Simulation summary

Formula	Space group	System	measured	Method	Remark	Highest-frequency Γ mode without LO–TO splitting [cm⁻¹]
BeCu2SnSeS3	P1	at 5 GPa	-	PET-MAD-S 1.6 (machine-learned potential)	without LO-TO splitting	562
1T-SnS2	-	[1-100]–[0001] shear strain: +2.25%	unstrained SnS2 (P-3m1): highest zone-centre phonon = 339 cm⁻¹ (single crystal, room-temperature far-infrared reflectivity)	r²SCAN+D3(BJ)	without LO-TO splitting	345
Al5P2AsBi2	I-4m2	-	-	PBEsol	without LO-TO splitting	402
FrKBr2	R-3m	cell parameters taken from FrKI2	-	PBEsol	without LO-TO splitting	81
Si5C	P3m1	external pressure of 2 GPa	-	r2SCAN	without LO-TO splitting	745
CdPbSe2	Pmc21	-	-	LDA	without LO-TO splitting	204
Rb2AuF	Cmcm	-	-	r2SCAN	without LO-TO splitting	238
SrCdSSe	R3m	-	-	r2SCAN	without LO-TO splitting	223
Na2HgTe2	I4/mmm	-	-	PBEsol	without LO-TO splitting	206
Na3Ag3Sb2	R-3m	-	-	r2SCAN	without LO-TO splitting	219
Zr2Se	P-3m1	cell parameters taken from Zr2S	-	HSE12s	without LO-TO splitting	288
Cs2HfF6	P-3m1	on the lattice of Fr2HfF6	-	r2SCAN	without LO-TO splitting	573
Pt5S3Se5Te2	P3m1	-1% biaxial strain in the (0001) plane	-	r²SCAN+D3(BJ)	without LO-TO splitting	316
SrMoAsO6	P312	-	-	PBEsol	without LO-TO splitting	723
AuInSn2	P4/mmm	-	-	PET-OMat-S (machine-learned potential)	without LO-TO splitting	108
Ti3Mo2Ge3C8	P3m1	cell parameters taken from Ti3Mo2Si3C8	-	PBEsol	without LO-TO splitting	764
FrNa2AsS4	I-42m	under biaxial strain of +2.25% in the (100) plane, other dimensions fixed	-	PBEsol	without LO-TO splitting	390
Y2In	P63/mmc	+1.2% strain applied along the [1-100] axis	-	HSE06	without LO-TO splitting	169
ZnPdAu6	I4/mmm	-	-	PET-MAD-S 1.6 (machine-learned potential)	without LO-TO splitting	174
Mg3BN3	P4/mmm	-	-	PET-MAD-S 1.6 (machine-learned potential)	without LO-TO splitting	1748
ThCdNAs	R-3m	+1.5% strain applied along the [11-20] axis	-	r2SCAN	without LO-TO splitting	542
MoW3	Immm	under biaxial strain of +2% in the (010) plane, other dimensions fixed	-	PET-OMat-S (machine-learned potential)	without LO-TO splitting	227
Si5C3	R3m	+1% uniaxial strain along [0001]	-	Tersoff (force field)	without LO-TO splitting	1158
YNbSe4	C2/c	+2% biaxial strain in the (010) plane	-	PET-MAD-S 1.6 (machine-learned potential)	without LO-TO splitting	283